| Formula | Symmetry | System | Functional | Remark | Result | measured |
|---|---|---|---|---|---|---|
| GaCl | C2/m | two-dimensional structure, layer count 3 | r2SCAN+D3(BJ) | doubtful | mean electron mass 0.51 electron masses | - |
| Cu4Pt5Pd | P2/m | - | EAM (force field) | - | shear modulus (Hill average) 53.23 GPa; Young's modulus (Hill average) 145.7 GPa; highest zone-centre vibration of the computed cell 249.2 cm⁻¹; energy of mixing from Pt3Cu2 and Pd3Cu2 in the R-3m structure -1.434 meV/atom; Poisson's ratio (Hill average) 0.368; longitudinal speed of sound in a polycrystal 3.962 km/s | - |
| Ga7P2As5 | I-4m2 | - | DFT-r2SCAN | - | lattice constant a 3.964 Å; lattice constant c 39.22 Å | - |
| InFeZr2 | P4/mmm | (110) facet, d_slab = 4.4 Å | DFT-HSE06 | doubtful | net moment 0.11 μB per atom | - |
| Ru3IrO8 | Immm | - | DFT-r2SCAN | - | density of states within about 0.4 eV of the Fermi level 0.482 states/eV per atom; shear modulus (Hill average) 107.9 GPa; Young's modulus (Hill average) 288.0 GPa; energy of mixing from RuO2 and IrO2 in the P42/mnm structure -11.39 meV/atom; Poisson's ratio (Hill average) 0.334; longitudinal speed of sound in a polycrystal 7.245 km/s | - |
| Ir3Nb | Pm-3m | substitutional Cu on the Nb site, 1-in-8 replacement | DFT-PBEsol | - | density of states within about 0.4 eV of the Fermi level 0.596 states/eV per atom | - |
| Mo2W3S5Se5 | Cm | - | r2SCAN+D3(BJ) | - | lattice constant a 12.89 Å; lattice constant b 3.235 Å; lattice constant c 14.56 Å | - |
| Sn2CoFeLa2N2 | P-4m2 | - | SOGGA | - | net moment 0.37 μB per atom | - |
| Cu3Ca2 | - | thin (10-10)-oriented layer, thickness of about 11 Å, with substitution of the outermost Ca by Eu | DFT-HSE06 | - | spin polarisation near the Fermi level -8.17 %; largest spin moment on one atom 6.997 μB | - |
| CuWS4 | C2/c | - | r2SCAN+rVV10 | - | volume 20.3 Å³ per atom | - |
| Pt2RhMg3 | P-3m1 | substitutional Cd on the Mg site (next to 4 Pt and 4 Rh), 1-in-24 replacement | BLYP | - | density of states within about 0.4 eV of the Fermi level 0.237 states/eV per atom | - |
| Cs2GeCl4Br2 | I4/mmm | - | DFT-PBEsol | - | energy of formation -1.45 eV per atom | - |
| SrLa2Ag | P4mm | neutral La vacancy (next to 4 Ag, 8 La and 1 Sr), 32-atom cell, from the pure elements | PBEsol+D3(BJ) | doubtful: it includes the strain energy of another functional's geometry | defect formation energy 1.93 eV | - |
| heazlewoodite-type Ni3Se2 | - | - | r2SCAN+rVV10 | - | volume 14.7 Å³ per atom | volume 15.21 Å³/atom (diffraction) |
| GaRhMg4 | I4/mcm | neutral Rh vacancy, periodic cell with 24 atoms | DFT-PBEsol | - | density of states within about 0.4 eV of the Fermi level 0.400 states/eV per atom | - |
| Zn4PdPt2 | I4/mmm | - | vdW-DF-cx | - | density of states within about 0.4 eV of the Fermi level 0.280 states/eV per atom | - |